platinum silicide (C2/m, no. 12); HSE12s; mean atomic volume 15.9 Å^3/atom [experiment: PtSi (Pnma): volume = 14.95 Å³/atom (diffraction)]
L11 PdPt (R3̄m, no. 166); r2SCAN meta-GGA; DOS near E_F (about ±0.2 eV) 1.821 states/eV per atom; Fermi-surface average of v_F 3.542 10⁵ m/s; G_Hill 58.35 GPa; polycrystalline Young's modulus (Hill) 161.5 GPa; elastic constant C11 337.5 GPa; elastic constant C12 191.6 GPa
Ga₅PAs₄ (I4̄m2, no. 119), biaxial ε_∥ = +0.8%, (001) plane; DFT (PBEsol); lowest optical phonon frequency at Γ (imaginary shown as negative) 60.87 cm^-1
ZrAs (P63mc); HSE03+SOC; DOS near E_F (about ±0.2 eV) 1.584 states/eV per atom; Fermi-surface average of v_F 1.610 10⁵ m/s
Cu₃AsTe₄ (I4̄2m, no. 121), uniaxially strained by -1% along [100]; r2SCAN meta-GGA; DOS near E_F (about ±0.2 eV) 0.325 states/eV per atom; energy relative to the unstrained structure 0.354 meV per atom; uniaxial stress (tension positive) -0.426 GPa
calcium silicon nitride (Cmce, no. 64); DFT (PBEsol); E_form -1.30 eV per atom
Zn₂HgCd₃Te₆ (Cm, no. 8); rev-vdW-DF2 (remark: doubtful: it includes the strain energy of another functional's geometry); E_form -0.34 eV per atom
Cd₄SSe₂Te (P3m1, no. 156); HSE06 hybrid DFT; calculated lowest direct band-gap energy E_dir 0.885 eV
ZnBaAsH (P4/nmm, no. 129); PET-MAD-S 1.6 (machine-learned potential); lowest optical phonon frequency at Γ (imaginary shown as negative) 70.10 cm^-1
NbTi₂ZrN₄ (P4/mmm, no. 123); PBEsol+DMFT; highest long-lived on-site d-electron moment in the paramagnetic (PM) phase 0.105 Bohr magnetons; max. d-shell μ_inst 1.595 Bohr magnetons; ratio of the quasiparticle effective mass to the band mass 1.162
PtCoCaO₆ (P312, no. 149); HSE06 hybrid DFT (remark: doubtful: the run may have ended in a false, metastable or unconverged electronic or spin state); DOS near E_F (about ±0.2 eV) 0.109 states/eV per atom; near-E_F spin polarization -100 %; largest local spin magnetic moment μ_spin 0.698 Bohr magnetons
Cu₂Ta (I4/mmm, no. 139); HSEsol; DOS near E_F (about ±0.2 eV) 0.681 states/eV per atom; Fermi-surface average of v_F 5.998 10⁵ m/s
AlNaPH (P6₃mc, no. 186), under 5 GPa; r2SCAN meta-GGA; cell length a 3.790 angstrom; unit-cell edge length c 10.06 angstrom; crystal density 2.176 g/cm^3; ⟨d_NN⟩ 1.974 angstrom; distance from phosphorus to the closest atom in its first coordination shell 2.321 angstrom; longest center-to-vertex distance in the P coordination polyhedron 2.321 angstrom
Mg2ZnN2 (C2/m); r2SCAN meta-GGA; CBM effective mass 0.21 m_0
Hf2Zr3TiN6 (P-62m); DFT (PBEsol); mean atomic volume 11.3 Å^3/atom
GaInSc₂N₄ (P2/m, no. 10), biaxial ε_∥ = +0.8%, (001) plane; PET-OMAD-S+D3(BJ) (machine-learned potential); mean atomic volume 11.0 Å^3/atom
germanium disulfide (P6₃mc, no. 186), fixed TiS₂ cell; rVV10; calculated band gap 0.29 eV [experiment: unstrained GeS2 (phase not stated): band gap = 3.4 eV]
RbLi₂PSe₂S₂ (Fmm2, no. 42); PET-OMat-S (machine-learned potential); mean atomic volume 24.8 Å^3/atom
Ti₂HfCN (Imm2, no. 44); WC; DOS near E_F (about ±0.4 eV) 0.438 states/eV per atom
ZnAgAu₂Zr₂Mg₂ (P4̄m2, no. 115); DFT (PBEsol); DOS near E_F (about ±0.2 eV) 0.288 states/eV per atom; G_Hill 42.95 GPa; polycrystalline Young's modulus (Hill) 114.6 GPa; elastic constant C11 191.1 GPa; elastic constant C12 52.19 GPa; elastic constant C13 101.9 GPa
Ge₁₃C (I4̄m2, no. 119), +2% biaxial strain parallel to (001), zero out-of-plane strain; AM05; DOS near E_F (about ±0.4 eV) 0.096 states/eV per atom
CuAuCs₄As₂ (C2/m, no. 12); PBEsol+D3; calculated lowest direct band-gap energy E_dir 0.985 eV
HgSnSrO₂Cl₂ (Cm, no. 8); DFT (PBEsol); ε_s 15.4
CrMo₂VO₆ (R3, no. 146), under 6 GPa; DFT (PBEsol); DOS near E_F (about ±0.2 eV) 0.436 states/eV per atom
Zn₃Cd₄S₆Se (R3m, no. 160), under 1 GPa; DFT (PBEsol) (remark: without LO-TO splitting); top zone-centre optical mode 338 cm^-1
HfZn₃Mg₃O₈ (C2/m, no. 12); SOGGA; calculated lowest direct band-gap energy E_dir 1.882 eV
Cs2NaGaI4 (P2/m); DFT (PBEsol) (remark: without LO-TO splitting); top zone-centre optical mode 120 cm^-1
ZnBeSe₂ (R3̄m, no. 166); DFT (PBEsol); mean atomic volume 16.3 Å^3/atom
ZnCdMgTe₃ (Cm, no. 8); mTASK; hole effective mass (harmonic mean over directions) 0.389 m_0
BiLi₂NaI₆ (R3, no. 146); rSCAN (remark: doubtful: it includes the strain energy of another functional's geometry); E_form -1.18 eV per atom
Sn₂CdBaSe₄ (C2/m, no. 12); r2SCAN meta-GGA; mean distance between the barium site and the 6 closest atoms 3.275 angstrom
Ir₃Nb (Pm3̄m, no. 221); LDA (VWN); DOS near E_F (about ±0.4 eV) 0.438 states/eV per atom